Calculated properties

kieserite (MgSO$_{4}$·H$_{2}$O), evaluated at temperature T = 300 K | r²SCAN | lattice thermal conductivity κ$_{L}$ 5.3 W m-1 K-1 | κ$_{L}$ (isotopically pure) 5.3 W m-1 K-1 | lattice thermal conductivity at a grain size of 100 nm 4.3 W m-1 K-1 | phonon thermal diffusivity 2.3 mm²/s | heat-capacity-weighted anharmonic linewidth-to-frequency ratio in percent 1.8
GeO2 (space group Ama2), at 300 K | r²SCAN | lattice thermal conductivity κ$_{L}$ 7.9 W m-1 K-1 | κ$_{L}$ (isotopically pure) 8.0 W m-1 K-1 | lattice thermal conductivity at a grain size of 100 nm 5.6 W m-1 K-1 | phonon thermal diffusivity 4.5 mm²/s | heat-capacity-weighted anharmonic linewidth-to-frequency ratio in percent 1.7 [experiment: GeO2 (P42/mnm): thermal conductivity 52.9 W/(m K) (film, 1100 nm, along c, 300 K, time-domain thermoreflectance)]
AgSc(SeO$_{4}$)$_{2}$ (space group C2/m), evaluated at temperature T = 300 K | r²SCAN | lattice thermal conductivity κ$_{L}$ 1.3 W m-1 K-1 | κ$_{L}$ (isotopically pure) 1.3 W m-1 K-1 | lattice thermal conductivity at a grain size of 100 nm 1.3 W m-1 K-1 | phonon thermal diffusivity 0.64 mm²/s | heat-capacity-weighted anharmonic linewidth-to-frequency ratio in percent 5.0
azurite Cu$_{3}$(CO$_{3}$)$_{2}$(OH)$_{2}$, evaluated at temperature T = 300 K | r²SCAN | lattice thermal conductivity κ$_{L}$ 4.4 W m-1 K-1 | κ$_{L}$ (isotopically pure) 4.4 W m-1 K-1 | lattice thermal conductivity at a grain size of 100 nm 3.0 W m-1 K-1 | phonon thermal diffusivity 1.8 mm²/s | heat-capacity-weighted anharmonic linewidth-to-frequency ratio in percent 1.8